First-principles data

Calculations on hexagonal Ca3Hg3As2P (space group P-62m) with PET-OMAD-S (machine-learned potential) yield an enthalpy of formation of -0.65 eV per atom.
Calculations on rhombohedral MgSiTe3 (space group R3m) with rVV10 yield an a-axis length of 3.989 Å, a lattice parameter c of 30.96 Å, a volumetric mass density of 5.080 g/cc, a nearest-neighbor distance averaged over all atoms of 2.826 Å and an average spacing between adjacent layers of 10.32 Å.
With rev-vdW-DF2, we obtain for a free-standing 2D crystal of rhombohedral GeBi2Te4 (space group R-3m) (layer number N = 1) an IP of 5.37 eV.
With MACE-MPA-0 (machine-learned potential), we obtain for the (110) orthorhombic MnFeNi2 surface (space group Pmmm) (8.1-Å-thick slab) (remark: not the ground state) a γ_surf of 2.04 J m-2.
With DFT (LDA), we obtain for the (010) monoclinic SiO2 surface (space group Cc) (13.2-Å-thick slab) an electron affinity of 5.30 eV. When SiO2 (phase not stated) is measured, the electron affinity is 0.9 eV.
With DFT (PBE), we obtain for rhombohedral InGaNAs (space group R3m) an a-axis length of 3.812 Å and a lattice parameter c of 18.77 Å.
With WC, we obtain for Hf2InC MAX phase (space group P6_3/mmc) ((0001) biaxial strain ε∥ = +1.5%, ordered-cell indexing) a density of states N(E) averaged over approximately EF ± 0.4 eV of 0.284 states/eV per atom.
Calculations on the (100) tetragonal BiCuSeO surface (space group P4/nmm) (5.8-Å-thick slab) with PBE+D4 (remark: doubtful: it includes the strain energy of another functional's geometry) yield a γ_surf of 0.86 J m-2.
With PBEsol+D3, we obtain for a free-standing 2D crystal of rhombohedral Sb2Se2Te (space group R-3m) (layer number N = 1) an electron affinity of 4.60 eV.
Calculations on a neutral S vacancy (site 2 of 3) in Hf2S3Se (space group P3m1) (24-atom cell, from the pure elements) with SCAN (remark: doubtful: it includes the strain energy of another functional's geometry) yield a formation energy of 4.36 eV.
Calculations on triclinic TlTiAsSe5 (space group P-1) with AM05 yield an enthalpy of formation of -0.50 eV per atom.
With PET-MAD-S 1.6+D3(BJ) (machine-learned potential), we obtain for a neutral gallium monovacancy (site 2 of 2) in trigonal ordered In0.5Ga0.5S0.25Se0.75 (space group P3m1) (32-atom supercell, referenced to the pure elements) a formation energy of 2.34 eV.
With DFT (PBE), we obtain for RuRhAgAl (space group F-43m) (remark: without LO-TO splitting) a maximum zone-center phonon frequency (no LO-TO splitting) of 255 cm^-1.
Calculations on orthorhombic TiSiO4 (space group Cmmm) with DFT (PBE) yield a hole conductivity effective mass (directional harmonic mean) of 1.896 m0, a modulus of rigidity (Hill average) of 145.3 GPa, a Hill Young's modulus EH of 362.9 GPa, a polycrystalline Poisson's ratio ν (Hill average) of 0.249 and a longitudinal sound velocity vl (polycrystalline) of 10.22 km s⁻¹.
With DFT (PBEsol), we obtain for rock-salt CdS (space group Fm-3m) a volume per atom of 19.7 Å³/atom. In experiments on CdS (F-43m), the volume is 24.81 Å³/atom (diffraction).
With DFT (PBE), we obtain for tetragonal AgRh (space group P4/mmm) a computed bandgap of 0.00 eV.
Calculations on a neutral hafnium monovacancy (next to 4 C and 2 N) in cubic Hf4C3N (space group Pm-3m) (periodic cell with 32 atoms) with SCAN yield a density of states N(E) averaged over approximately EF ± 0.4 eV of 0.167 states/eV per atom.
With LAK, we obtain for rhombohedral ordered In0.5Ga0.5Se0.5Te0.5 (space group R3m) (remark: doubtful: it includes the strain energy of another functional's geometry) an enthalpy of formation of -0.49 eV per atom.
Calculations on the (010) orthorhombic Ga2AlPAs2 surface (space group Imm2) (4.0-Å-thick slab) with SCAN yield an IP of 5.53 eV.
Calculations on the (110) tetragonal Fe5PtNi4 surface (space group P4/mmm) (3.6-Å-thick slab) with PET-OMat-S (machine-learned potential) yield a γ_surf of 2.31 J m-2.
Calculations on cubic Al3BP4 (space group P-43m) with revPBE+D3 yield a volume per atom of 18.1 Å³/atom.
Calculations on rhombohedral InAlO3 (space group R32) with DFT (PBE) yield a static dielectric constant ε0 of 13.9.
With DFT (PBEsol), we obtain for orthorhombic ordered W0.5Mo0.5Si2 (space group Cmmm) an a-axis length of 4.522 Å, a cell length b of 7.821 Å, a lattice parameter c of 4.524 Å, a volumetric mass density of 8.139 g/cc, a nearest-neighbor distance averaged over all atoms of 2.591 Å and a minimum nearest-neighbour distance of 2.583 Å.
Calculations on the (11-20) surface of ScAlN2 (space group R-3m) (9.1 Å film) with DFT (PBEsol) yield a nearest-neighbor distance averaged over all atoms of 1.993 Å, a height difference between the highest and lowest nuclei in the film of 7.675 Å and a minimum nearest-neighbour distance of 1.914 Å.